Simulation summary

compound & space group & system & theory & remark & result & measured \\
\hline
Sc$_4$S$_3$Se$_3$ & - & neutral S vacancy (3-fold site) in a sheet, cell size N$_{atoms}$ = 20 & WC & doubtful & work function 4.68 eV & - \\
(010) Y$_3$Ru surface & Pnma & 9.1 Å thick film & GGA-PBEsol & - & work function 2.73 eV & - \\
Hf$_3$TiSe$_8$ & C2/m & two-dimensional structure, 2-layer slab & PBE+D3(BJ) & doubtful: the cells may differ in a second way, such as a distortion that only some of them made, so their differences needn't come from the stated change & average nearest-neighbor distance ⟨d$_{NN}$⟩ 2.588 angstrom & - \\
MoWSeTe$_3$ & - & two-dimensional structure & GGA-PBEsol & - & ΔE$_{mix}$ vs. isostructural 2D W$_2$SeTe$_3$ and 2D Mo$_2$SeTe$_3$ 3.086 meV per atom & - \\
YNbO$_4$ (yttrium niobate) & P2$_1$ & (001) face, 15.8 Å thick film & GGA-PBE & - & electron affinity (EA) 0.90 eV & - \\
(100) LaPd$_2$Sb$_2$ surface & P4/nmm & 4.6 Å thick film & AM05 & doubtful: it includes the strain energy of another functional's geometry & surface energy γ 0.79 J/m2 & - \\
(11-20) 4H-zinc(II) sulfide surface & - & 5.8 Å thick film & GGA-PBE & - & electron affinity (EA) 3.55 eV & ZnS (cubic, F-43m): electron affinity 3.9 eV (298 K) \\
fcc gold & - & - & PBE+D3(BJ) & - & volume 17.2 Å³/atom & volume 16.88 Å³/atom (293 K, diffraction) \\
(110) CrAu$_4$ surface & I4/m & 9.2 Å thick film & GGA-PBE & - & average nearest-neighbor distance ⟨d$_{NN}$⟩ 2.819 angstrom; film thickness (nucleus to nucleus) 8.064 angstrom; smallest interatomic separation 2.775 angstrom & - \\
InTe & P63/mmc & sheet, 2 layers & PBE+D3(BJ) & - & energy of cleavage 0.30 J/m2 & - \\
Cd6S4TeSe & Cm & - & LAK & doubtful: it includes the strain energy of another functional's geometry & ΔH$_{mix}$ relative to Cd$_3$S$_2$Te (C2/m) and Cd$_3$S$_2$Se (C2/m) 6.492 meV per atom & - \\
Mo$_3$Al$_5$ & Pmmm & - & GGA-PBE & - & mean density of states in a window of roughly ±0.4 eV centred on E$_F$ 0.632 states/eV per atom & - \\
GeS (germanium monosulfide) & R3m & neutral Ge vacancy, cell size N$_{atoms}$ = 32 & GGA-PBEsol & - & average displacement of first-nearest-neighbor atoms away from the defect site 0.029 angstrom; maximum atomic displacement in the host lattice 0.106 angstrom & - \\
Si$_2$GeC & P-4m2 & - & GGA-PBEsol & - & crystal density 3.889 g/cm3; average nearest-neighbor distance ⟨d$_{NN}$⟩ 2.066 angstrom; average distance from C to its 4 nearest neighbors 1.981 angstrom; average distance from Ge to its 4 nearest neighbors 2.320 angstrom & - \\
(100) Ti$_3$Ta$_2$NbC$_6$ surface & C2/m & 14.0 Å thick film & PW91 & doubtful: it includes the strain energy of another functional's geometry & surface energy γ 3.47 J/m2 & - \\
orthorhombic germanium monoselenide & - & - & rev-vdW-DF2 & - & volume 23.6 Å³/atom & volume 22.91 Å³/atom (diffraction) \\